Computed values

crystal & symmetry & case & method & remark & result & experiment \\
\hline
NbTiSi4 & Amm2 & - & HSE & - & calculated E$_{g}$ 0.00 eV & - \\
MgTe & F$\bar{4}$3m & - & GGA-PBEsol & - & lattice thermal conductivity at 300 K, averaged over x, y and z 11.14 W/m-K; κ$_{l}$,avg (300 K, no isotope scattering) 11.49 W/m-K & - \\
monoclinic NO2 & P21/c & at 4 GPa & PET-MAD-S 1.6+D3(BJ) (machine-learned potential) & without LO-TO splitting & highest phonon wavenumber at q = 0 (without LO–TO splitting) 1812 1/cm & NO2 (Im-3) at ambient pressure: highest zone-centre phonon = 1724 cm⁻¹ (Raman) \\
Al$_{6}$As$_{5}$Sb & Pmm2 & lattice fixed to that of Ga$_{6}$As$_{5}$Sb & HSE & - & calculated E$_{g}$^dir 1.526 eV & - \\
MnTlSn & I4mm & - & sX-LDA & - & magnetic moment per atom 1.57 μ_B/atom & - \\
NiSn$_{2}$ & Fm$\bar{3}$m & - & DFT-LDA & - & polycrystalline shear modulus in the Voigt-Reuss-Hill approximation 36.60 GPa; E$_{VRH}$ 98.23 GPa; c$_{11}$ 170.9 GPa; c$_{12}$ 69.73 GPa; c$_{44}$ 29.40 GPa; Hill-averaged Poisson ratio 0.342 & - \\
Cr$_{2}$FeCo$_{3}$Ga$_{2}$C$_{2}$ & Fmmm & - & r²SCAN & - & formation energy -0.02 eV atom⁻¹ & - \\
AgInSTe & I212121 & - & MACE-MPA-0+D3(BJ) (machine-learned potential) & - & min. optical phonon freq. at Γ (imag. as negative) 19.19 1/cm & - \\
HfTiSn$_{2}$S$_{4}$Se$_{4}$ & P1 & - & rVV10 & doubtful: it relaxed to a cell whose proportions differ from the given one's by over 8% & bulk modulus K 31 GPa & - \\
InGa$_{3}$PSb$_{3}$ & Cm & - & r²SCAN & - & min. optical phonon freq. at Γ (imag. as negative) -42.13 1/cm & - \\
zinc blende CdS & F$\bar{4}$3m & applied [001]–[110] shear of +6.75% & GGA-PBEsol & - & min. optical phonon freq. at Γ (imag. as negative) 230.3 1/cm & - \\
Ca$_{3}$Al$_{2}$Se$_{6}$ & R3 & - & PET-OMAD-S (machine-learned potential) & without LO-TO splitting & highest phonon wavenumber at q = 0 (without LO–TO splitting) 403 1/cm & - \\